Calculated properties

* trigonal RhCu [P3m1, no. 156]: SevenNet-0 (machine-learned potential) cell volume per atom 13.4 Å3/atom
* trigonal In2NP [P3m1, no. 156]: GGA-PBEsol cell volume per atom 20.1 Å3/atom
* β-NiAl, at 7.5 GPa: GGA-PBE cell volume per atom 11.6 Å3/atom [expt.: NiAl (Pm-3m) at ambient pressure: volume = 11.96 Å³/atom (diffraction)]
* hexagonal graphite (C), +1% biaxial strain in the (0001) plane: GFN1-xTB (tight binding) cell volume per atom 8.7 Å3/atom [expt.: unstrained C (P63/mmc): volume = 8.82 Å³/atom (diffraction)]
* pyrite-type RuS2 [Pa-3, no. 205]: PET-OMAD-S (machine-learned potential) cell volume per atom 14.5 Å3/atom [expt.: volume = 14.72 Å³/atom (diffraction)]
* cubic W3Mo [Pm-3m, no. 221]: GGA-PBE cell volume per atom 16.4 Å3/atom
* rhombohedral SiTaC2 [R-3m, no. 166]: r²SCAN cell volume per atom 9.8 Å3/atom
* cubic LiAu3 [Pm-3m, no. 221]: PET-OMAD-S (machine-learned potential) cell volume per atom 15.8 Å3/atom [expt.: volume = 15.68 Å³/atom (diffraction)]